[r2SCAN] ZrNbS3 (space group No. 11): density = 4.71 g/cm³, energy above competing phases = 51 meV/atom, cohesive energy = 5.75 eV/atom, states at Fermi level = 0.36 per eV per atom
[r2SCAN] NdSm2Ta3O12 (space group No. 15): volume = 13 Å³/atom
[r2SCAN] ZnBeSe2 (space group No. 26), (010) slab: surface energy = 0.4 J/m2
[r2SCAN] K2Sc6S9 (space group No. 162): volume = 22 Å³/atom
[r2SCAN] YPd (space group No. 62), (102) slab: work function = 3.2 eV
[r2SCAN] Mn4ScN5 (space group No. 12): volume = 10 Å³/atom
[r2SCAN+rVV10] Cs2BiF7 (space group No. 42): density = 4.33 g/cm³, cohesive energy = 3.55 eV/atom
[r2SCAN+rVV10] Cs2SnSe3 (space group No. 12), (11-1) slab: ionization energy = 4.6 eV
[r2SCAN] MnSb2O6 (manganese antimonate) (space group No. 136): largest atomic moment = 4.08 μB, magnetisation = 0.00 T, size of the spin polarisation at Fermi level = 0.00 %, lead of parallel spins over the best other order = -8 meV per magnetic atom; vs measured: MnSb2O6 (trigonal chiral P321): ordered moment 4.6 μB (for Mn, 2.6 K, neutron powder diffraction); MnSb2O6 (trigonal chiral layered, P321): saturation moment per atom 0.5444 μB (powder, in a saturating field, 2.4 K, pulsed-field magnetisation)
[r2SCAN] Ca2Nb2O7 (calcium pyroniobate) (space group No. 227): bulk modulus = 155 GPa
[r2SCAN+rVV10] Rb4AsBr3 (space group No. 4), (10-2) slab: surface energy = 0.2 J/m2
[r2SCAN+rVV10] K2Ni9In2Sn5 (space group No. 164): bulk modulus = 54 GPa